## CdSb2O4 in C2/m, #12
HSE06 results
calculated band gap: 3.39 eV

## Ho2RhSi3 in P6_3/mmc, #194
r2SCAN results
remark: 4f levels left out
calculated band gap: 0.00 eV

## Rb2PtAs2 in Cmcm, #63
HSE06 results
calculated band gap: 1.27 eV

## CuAl5Se8 in F-43m, #216
r2SCAN+rVV10 results
calculated band gap: 1.17 eV

## InGa3N4 in Pmn2_1, #31
HSE06 results
calculated band gap: 2.35 eV
experimental value: In0.25Ga0.75N (alloy, wurtzite, P63mc): band gap 2.71 eV (film, spectroscopic ellipsometry)

## BeSiN2 in P41212
DD-r2SCANH results
calculated band gap: 7.49 eV